With DFT (PBEsol), we obtain for La2Al3In in Pmm2 (+2% biaxial strain in the (001) plane, other dimensions held) a density of states within about 0.2 eV of the Fermi level of 0.563 states/eV per atom, an energy relative to the unstrained cell of 9.087 meV/atom and a mean in-plane stress, positive in tension of 2.858 GPa. Calculations on FeCoNi2 in F-43m, #216 with PET-OMat-S (machine-learned potential) yield a volume of 11.1 Å³ per atom. When Ag5SbS4 (Cmc21) is measured, the volume is 21.06 Å³/atom (diffraction). Calculations on Ag5SbS4 in Cmc21 with MACE-MPA-0 (machine-learned potential) yield a volume of 22.6 Å³ per atom. Calculations on GaB3N3As in Cm (at 4 GPa) with rev-vdW-DF2 (remark: doubtful: the gap is so narrow that the bands may be inverted) yield a hole mass (harmonic mean over directions) of 0.388 m_e. Calculations on WPtPd2Si4 in Pm, #6 with PET-OMat-S (machine-learned potential) yield an energy of formation of -0.41 eV per atom. Calculations on a sheet of PtPdSe2S2 (+0.8% biaxial strain in its plane) with HSE06 hybrid DFT (remark: doubtful: the cell may not be fully relaxed) yield a calculated band gap of 1.97 eV. Calculations on fluorite-type TiH2 (-0.75% biaxial strain in the (110) plane) with WC yield a density of states within about 0.2 eV of the Fermi level of 0.556 states/eV per atom and a mean Fermi velocity of 1.934 10⁵ m/s. With DFT-LDA, we obtain for AgCuCl2 in P3m1, #156 (+3.6% biaxial strain in the (0001) plane, other dimensions held) (remark: doubtful: the gap is so narrow that the bands may be inverted) a hole mass (harmonic mean over directions) of 0.603 m_e. Experimentally, unstrained HgO (Pnma) has a band gap of 2.2 eV. With GW (G₀W₀@PBE), we obtain for HgO in P3221, #154 (+1.5% biaxial strain in the (0001) plane, other dimensions held) a calculated band gap of 2.28 eV. With PET-OMAD-S (machine-learned potential), we obtain for Ti3Nb2N5 in R-3m, #166 an energy of formation of -1.65 eV per atom. Calculations on MoSSe in P-3m1, #164 (+4.5% uniaxial strain along [0001]) with PBE+D3(BJ) yield a volume of 19.3 Å³ per atom. With DFT (PBEsol), we obtain for WTi4C5 in R-3m, #166 a lattice constant a of 3.038 Å, a lattice constant c of 37.39 Å, a density of 7.256 g/cm³, a mean distance to the nearest neighbour of 2.146 Å, a shortest distance from W to its first shell of neighbours of 2.157 Å and a longest distance from W to its first shell of neighbours of 2.157 Å. With PET-OMAD-S (machine-learned potential), we obtain for In2PAs in P-4m2 (+3% uniaxial strain along [001]) an energy relative to the unstrained cell of 3.731 meV/atom and a uniaxial stress, positive in tension of 1.548 GPa. When Be (P63/mmc) is measured, the bulk modulus is 110 GPa (hcp). With DFT (PBE), we obtain for Be in P63/mmc, #194 a bulk modulus of 139 GPa. With PET-OMAD-S (machine-learned potential), we obtain for HgSiN2 in R3m, #160 an energy of formation of 0.06 eV per atom. Calculations on CoCu in P-6m2, #187 with DFT (PBE) yield a density of states within about 0.2 eV of the Fermi level of 0.994 states/eV per atom, a mean Fermi velocity of 3.202 10⁵ m/s, a spin polarisation near the Fermi level of -66.81 % and a largest spin moment on one atom of 1.646 μB. With TPSS, we obtain for MoRu in P-6m2, #187 (+1.6% biaxial strain in the (0001) plane) a density of states within about 0.2 eV of the Fermi level of 0.995 states/eV per atom and a mean Fermi velocity of 4.682 10⁵ m/s. Calculations on ScCuS2 in P3m1, #156 with DFT (PBEsol) yield a mean electron mass of 0.75 electron masses. With r2SCAN meta-GGA, we obtain for Hf3Nb3Al2C4 in P3m1, #156 a density of states within about 0.4 eV of the Fermi level of 0.305 states/eV per atom. With PET-MAD-S 1.6 (machine-learned potential), we obtain for K2PdF4 in P4/mmm, #123 a shear modulus (Hill average) of 13.49 GPa, a Young's modulus (Hill average) of 34.36 GPa, an elastic constant C11 of 49.99 GPa, an elastic constant C12 of 12.56 GPa, an elastic constant C13 of 15.40 GPa and an elastic constant C33 of 41.56 GPa. Experiment gives unstrained Lu2Si2O7 (C2/m) a volume of 12.51 Å³/atom (293 K, diffraction). Calculations on Lu2Si2O7 in Fd-3m, #227 (+0.5% uniaxial strain along [110]) with DFT (PBEsol) yield a volume of 9.8 Å³ per atom. Calculations on half-Heusler HoNiSb with r2SCAN meta-GGA yield a density of states within about 0.2 eV of the Fermi level of 2.098 states/eV per atom, a mean Fermi velocity of 0.801 10⁵ m/s, a spin polarisation near the Fermi level of -89.01 % and a largest spin moment on one atom of 3.732 μB. With LDA (VWN), we obtain for Hf2SSe2Te in P3m1 a density of states within about 0.2 eV of the Fermi level of 0.206 states/eV per atom. With MS2, we obtain for BaPbZr2O6 in Pmm2, #25 (remark: doubtful) a hole mass (harmonic mean over directions) of 1.671 m_e.